DFT results

Task: estimate the DFT (PBEsol) result for Bi2S3 (R-3c) (remark: without LO-TO splitting).
Answer: highest zone-center phonon 284 cm-1

Q: What does DFT (PBEsol) give for Cd2AsI (I-42d) (under 2 GPa pressure)?
A: The calculated smallest direct gap is 0.680 eV.

Q: What does hybrid DFT (HSE06) give for FeZn2 (Cmcm)?
A: The magnetic moment is 0.91 μB/atom.

Task: estimate the DFT (PBEsol) result for Ba2MnZn2As2O2 (I4/mmm) (+1% biaxial strain parallel to (001)).
Answer: lowest optical phonon at the zone centre (negative if imaginary) 59.06 cm⁻¹

Q: What does DFT (r2SCAN) give for M-YTaO4 (C2/c) (at 1.5 GPa)?
A: The volume is 12.2 Å³/atom.
As measured, YTaO4 (P2/c) at ambient pressure has a volume of 12.21 Å³/atom (diffraction).

Q: What does DFT (PBEsol) give for Cd4Zn2Se2Te3S (P1)?
A: The formation energy is -0.49 eV/atom.

Task: estimate the PET-OMat-S (machine-learned potential) result for Ta2VN3 (P-62c).
Answer: volume 10.9 Å³/atom

Q: What does r²SCAN+D3(BJ) give for RbLi2Sb (R-3m) (remark: doubtful: it includes the strain energy of another functional's geometry)?
A: The formation energy is -0.70 eV/atom.

Q: What does PET-OMAD-S+D3(BJ) (machine-learned potential) give for ordered CdSe0.6Te0.4 (Imm2) (+1.6% biaxial strain parallel to (010)) (remark: without LO-TO splitting)?
A: The highest zone-center phonon is 195 cm-1.

Q: What does PET-MAD-S 1.6 (machine-learned potential) give for La2Pd4Pt3AuAg2 (Pm)?
A: The formation energy is -0.67 eV/atom.

Task: estimate the DFT (r2SCAN) result for B20 MnSi (P213) (+2.25% biaxial strain parallel to (001), zero out-of-plane strain).
Answer: mean distance to the nearest neighbour 2.349 Å, shortest distance from Si to its first shell of neighbours 2.349 Å and longest distance from Si to its first shell of neighbours 2.878 Å

Task: estimate the DFT-LDA result for CaZrP2 (R-3m).
Answer: lowest optical phonon at the zone centre (negative if imaginary) 163.8 cm⁻¹

Task: estimate the HISS+SOC result for BaMgHg2Al2 (P-3m1).
Answer: density of states within about 0.2 eV of the Fermi level 0.328 states/eV per atom

Q: What does EAM (force field) give for Pt2Ag3Au3 (Fmmm)?
A: The elastic Debye temperature is 203.1 K.

Task: estimate the rVV10 result for GeBi2Se4 (R-3m).
Answer: hole mass (harmonic mean over directions) 0.163 m_e, shear modulus (Hill average) 24.43 GPa, Young's modulus (Hill average) 60.99 GPa, elastic constant C11 86.41 GPa and elastic constant C12 23.69 GPa

Task: estimate the DFT (PBEsol) result for Lu2RuNi3 (R-3m) (remark: without LO-TO splitting).
Answer: highest zone-center phonon 296 cm-1

Task: estimate the DFT-LDA result for PtSBr2 (P21/m) (+1% biaxial strain parallel to (100)).
Answer: lowest optical phonon at the zone centre (negative if imaginary) 49.19 cm⁻¹

Q: What does WC give for Heusler NbCo2Al (Fm-3m) (+1.6% biaxial strain parallel to (001))?
A: The magnetic moment is 0.47 μB/atom.
Experimentally, unstrained NbCo2Al (Fm-3m) has a saturation moment per atom of 0.338 μB (at 4.2 or 5 K).

Task: estimate the MACE-MPA-0 (machine-learned potential) result for Ta5Mo (P4/mmm).
Answer: highest zone-centre vibration of the computed cell 203.5 cm⁻¹

Task: estimate the DFT (r2SCAN) result for CaRuIrAs2 (I-4m2).
Answer: density 8.539 g/cm³, mean distance to the nearest neighbour 2.596 Å, lattice constant a 4.099 Å, lattice constant c 11.19 Å and mean distance from the Ca site to its 22 nearest neighbours 3.564 Å

Q: What does PET-OMat-S (machine-learned potential) give for MgCd3S4 (P3m1)?
A: The mean lattice thermal conductivity at 300 K is 9.662 W/(m K), the lattice thermal conductivity across the c axis at 300 K is 10.68 W/(m K), the lattice thermal conductivity along the c axis at 300 K is 7.620 W/(m K) and the mean lattice thermal conductivity at 300 K with a single isotope of each element is 10.01 W/(m K).

Q: What does DFT (PBEsol) give for Sr3V2O8 (R-3m) (-2.4% biaxial strain parallel to (0001))?
A: The lowest optical phonon at the zone centre (negative if imaginary) is -54.90 cm⁻¹, the mean electronic relative permittivity is 3.998, the long-wavelength refractive index (mean over directions) is 2.000 and the birefringence (extraordinary less ordinary index) is 0.008.

Task: estimate the DFT (PBEsol) result for MoNbRuCu (P2/m).
Answer: bulk modulus 242 GPa

Q: What does DFT (PBEsol) give for Cu2AlBS4 (I-4) (+1.6% biaxial strain in the (001) plane, other dimensions held) (remark: without LO-TO splitting)?
A: The highest zone-center phonon is 591 cm-1.

Task: estimate the PET-OMAD-S (machine-learned potential) result for Cd4ZnHgSe6 (Cm).
Answer: transverse speed of sound in a polycrystal 1.635 km/s and elastic Debye temperature 182.2 K

Q: What does DFT (r2SCAN) give for TiSn3S5Se3 (R3m)?
A: The hole mass (harmonic mean over directions) is 0.652 m_e.

Task: estimate the DFT (r2SCAN) result for chalcopyrite CuAlSe2 (+2% biaxial strain parallel to (100), zero out-of-plane strain) (remark: doubtful).
Answer: static dielectric constant 9.2
Measurements on unstrained CuAlSe2 (I-42d) find a static permittivity of 8.28 (in the basal plane, polarised infrared reflectivity).

Q: What does DFT (r2SCAN) give for Ga3AlPBi3 (Amm2) (remark: without LO-TO splitting)?
A: The highest zone-center phonon is 322 cm-1.

Q: What does DFT (PBEsol) give for AcBr2I (Cmcm)?
A: The formation energy is -2.11 eV/atom.

Task: estimate the DFT (PBEsol) result for VMo2 (P-3m1).
Answer: resistivity times mean free path, ρλ (mean over directions) 7.237 10⁻¹⁶ Ω m², resistivity times mean free path, ρλ (in the basal plane) 7.850 10⁻¹⁶ Ω m², resistivity times mean free path, ρλ (along c) 6.260 10⁻¹⁶ Ω m², Poisson's ratio (Hill average) 0.322, longitudinal speed of sound in a polycrystal 6.512 km/s and transverse speed of sound in a polycrystal 3.338 km/s

Task: estimate the DFT (PBEsol) result for ordered Cs0.5K0.5F (R-3m) (fixed RbKF2 cell).
Answer: static dielectric constant 6.6

Q: What does DFT (r2SCAN) give for CaCdO2 (R-3m)?
A: The density is 5.689 g/cm³, the mean distance to the nearest neighbour is 2.375 Å, the lattice constant a is 3.393 Å, the lattice constant c is 16.20 Å and the mean distance from the Ca site to its 6 nearest neighbours is 2.372 Å.